Simulation summary

CdSc2S4 (space group Fd-3m), on the r2SCAN structure
functional: B3LYP
computed bandgap energy: 2.32 eV
measured: optical gap 2.3 eV (spinel, optical absorption)

antiperovskite CMgNi3
functional: PBE+D3
E_f: -0.15 eV per atom

CsTbCdSe3 (space group Cmcm)
functional: DFT-LDA
mean atomic volume: 29.1 A^3/atom
measured: volume 31.23 Å³/atom (153 K, diffraction)

stolzite (lead(II) tungstate)
functional: r2SCAN meta-GGA
mean atomic volume: 15.1 A^3/atom
measured: volume 14.91 Å³/atom (diffraction)